We ran DFT-LDA on the (101) surface of KInTe₂ (potassium indium telluride) (I4/mcm, tetragonal) (slab thickness = 11.3 Å) (remark: doubtful: it includes the strain energy of another functional's geometry) and found that its E_surf is 0.4 J m-2.
When intermetallic FeCoMnNi (P4mm, tetragonal) is calculated with CHGNet 0.3.0 (machine-learned potential), the average volume per atom is 12 Å³ per atom.
When a neutral missing barium atom in Ba₂CuO₂Se (P4/mmm, tetragonal) (24-atom supercell, elemental reference states) is calculated with PET-OMat-S (machine-learned potential), the defect formation enthalpy ΔHf is 5.8 eV.
When the (110) surface of CsCl-type LiAg (Pm-3m) (13.4 Å film) is calculated with DFT (PBE), the theoretical band-gap energy is 0.0 eV.
When a phosphorus-for-sulfur substitution in CdMgSSe (R3m, rhombohedral) (1 out of 7) is calculated with DFT (PBEsol), the total magnetic moment per cell is 0.999 μB and the largest on-site spin moment is 0.246 μB.
When a neutral lithium interstitial in NbPS (Immm, orthorhombic) (30-atom supercell, elemental reference states) is calculated with DFT (PBE), the defect formation enthalpy ΔHf is 0.5 eV.
When MoRe₃S₄Te₄ (R3m, rhombohedral) is calculated with SCAN (remark: doubtful), the mean density of states in a window of roughly ±0.4 eV centred on EF is 0.247 states/eV per atom.
We ran r2SCAN+SOC on V substituting for W (next to 2 Ge and 8 Si) in W2MoGe2Si4 (Fmm2) (1 in 6) and found that its mean density of states in a window of roughly ±0.4 eV centred on EF is 0.209 states/eV per atom.
When a (110) slab of InSb (indium antimonide) (approx. thickness 9 Å, P instead of the outermost Sb) is calculated with DFT-LDA, the valence band maximum below the vacuum level is 5.0 eV.
When the (001) surface of Ca₂InN (calcium indium nitride) (Cmcm, orthorhombic) (slab thickness = 10.0 Å) is calculated with r2SCAN meta-GGA, the E_surf is 0.7 J m-2.
We ran r2SCAN meta-GGA on a neutral missing aluminum atom (10-fold site) in Ca₂Al₃As₃ (calcium aluminum arsenide) (P4mm, tetragonal) (32-atom supercell, elemental reference states) and found that its defect formation enthalpy ΔHf is 0.2 eV.
When the (112̄0) surface of GaAlSb₂ (gallium aluminum antimonide) (R3m, rhombohedral) (slab thickness = 8.8 Å) is calculated with DFT (PBEsol) (remark: doubtful: it includes the strain energy of another functional's geometry), the E_surf is 0.6 J m-2.
We ran PET-OMat-S (machine-learned potential) on a neutral missing indium atom (site 1 of 2) in In₂Ga₃AlN₆ (indium gallium aluminum nitride) (P3m1, trigonal) (36-atom supercell, elemental reference states) and found that its defect formation enthalpy ΔHf is 5.5 eV.
When Tl2O (R-3m) is calculated with rev-vdW-DF2, the average volume per atom is 23 Å³ per atom. Measurements on it find a volume of 22.51 Å³/atom (diffraction).
When a (112̄0)-oriented Cd₂IP surface (R3m, rhombohedral) (slab thickness = 8.7 Å) is calculated with r2SCAN meta-GGA, the electron affinity (EA) is 3.7 eV.
When a (100)-oriented C₂GeSi₃ surface (Imm2, orthorhombic) (slab thickness = 8.0 Å) is calculated with DFT (PBE), the electron affinity (EA) is 4.9 eV.